Simulation summary

| crystal | symmetry | system | functional | remark | computed lowest direct band-gap energy E_dir [eV] | observed |
|---|---|---|---|---|---|---|
| rock-salt CaS | Fm-3m | - | HSE | - | 4.350 | smallest direct gap = 5.34 eV (NaCl type, single crystal, 2 K, direct gap at X point) |
| InSe | - | free-standing 2D crystal, ε_biax = +2% in plane | HSE06@PBE | - | 2.682 | - |
| GaIn5P6 | P3m1, trigonal | -0.75% [0001] uniaxial strain | SCAN | - | 0.822 | - |
| TaYO4 | P-4m2, tetragonal | at 6 gigapascals | r2SCAN0 | - | 5.455 | TaYO4 (C2/c) at ambient pressure: band gap = 5.0 eV (transmittance) |
| SnSi3O8 | C2/m | +2% biaxial strain in the (010) plane, other dimensions held | HSE06@PBE | - | 4.934 | - |
| Mg3As2 | Pn-3m, cubic | - | HSE06@PBE | - | 1.524 | Mg3As2 (cubic, Ia-3): band gap = 2.6 eV |
| 33R-SiC | - | +1.6% strain along the [0001] axis, no transverse cell relaxation | GGA-PBEsol | - | 2.997 | unstrained SiC (3C, F-43m): smallest direct gap = 6.0 eV (298 K) |
| AlBNAs | R3m | -0.75% biaxial strain in the (0001) plane | GGA-PBEsol | doubtful: the gap is so narrow that the bands may be crossed or inverted | 0.553 | - |
| LaKSiS4 | P21/m, monoclinic | -1.5% [100] uniaxial strain | BLYP+D3(BJ) | - | 2.794 | - |
| GaTe | - | sheet, on the lattice of GaSe | r²SCAN | - | 2.934 | - |
| cubic Cs3Sb | - | +2.4% biaxial strain parallel to (110), zero out-of-plane strain | PBE+D3(BJ) | - | 0.980 | unstrained Cs3Sb (alloy, Fd-3m): band gap = 1.6 eV (300 K) |
| HfZrO4 | P-4m2 | at 16 GPa | GW (G0W0 from PBE) | - | 6.019 | - |